CuNpSe2 (P21/c): calculated and measured properties

Volume: calculated: DFT (LDA) 19.48 Å³/atom; PET-OMat-S (machine-learned potential) 21.8 Å³/atom; DFT-r2SCAN 22.26 Å³/atom; DFT-PBEsol 20 Å³/atom | measured: 21.90 Å³/atom (100 K, diffraction)